- cubic Hf3N4 (No. 227): PET-OMat-S (machine-learned potential) V/N 13.3 Å³/atom; vs lab value: Hf3N4 (I-43d): volume = 10.75 Å³/atom (diffraction)
- tetragonal Cu2S, -1% uniaxial strain parallel to [110]: r²SCAN+D3(BJ)-ATM V/N 14.3 Å³/atom; vs lab value: unstrained Cu2S (P43212): volume = 15.02 Å³/atom (diffraction)
- Si2GeSn (P-6m2), +2.4% biaxial strain in the (0001) plane: PET-MAD-S 1.6 (machine-learned potential) V/N 25.1 Å³/atom
- PtCoSi4 (R-3m): MACE-MPA-0 (machine-learned potential) V/N 14.6 Å³/atom
- hcp Mg (P63/mmc), +2% biaxial strain in the (0001) plane: PW91 V/N 23.6 Å³/atom; vs lab value: unstrained Mg (P63/mmc): volume = 23.24 Å³/atom (diffraction)
- rhombohedral MoSeTe (No. 160), under biaxial strain of +1.2% in the (0001) plane: PBE+D3(BJ) V/N 22.0 Å³/atom
- tetragonal GeSb2Te4 (No. 119), 1.5 GPa: MACE-MPA-0 (machine-learned potential) V/N 31.0 Å³/atom
- YInAl2O6 (R32): PET-OMAD-S+D3(BJ) (machine-learned potential) V/N 9.8 Å³/atom
- rhombohedral HfTa2MoC4 (No. 160): r2SCAN V/N 11.2 Å³/atom
- ZrNbTa2Si2 (Amm2), at 6 GPa: LDA V/N 16.0 Å³/atom
- trigonal S (No. 152): PBEsol V/N 24.9 Å³/atom; vs lab value: S (Fddd): volume = 25.32 Å³/atom (diffraction)
- trigonal W2ReO9 (No. 164), under biaxial strain of +0.8% in the (0001) plane: PET-MAD-S 1.6 (machine-learned potential) V/N 13.6 Å³/atom
- cubic PdSe (No. 225): PBEsol V/N 17.6 Å³/atom; vs lab value: PdSe (P42/mbc): volume = 19.50 Å³/atom (153 K, diffraction)
- frankdicksonite (BaF2): PBEsol+D3(BJ) V/N 18.9 Å³/atom; vs lab value: volume = 19.86 Å³/atom (diffraction)
- hexagonal NbSiC2 (No. 186): PBEsol V/N 12.1 Å³/atom
- orthorhombic Ga2AlAs3 (No. 44): GFN1-xTB (tight binding) V/N 23.2 Å³/atom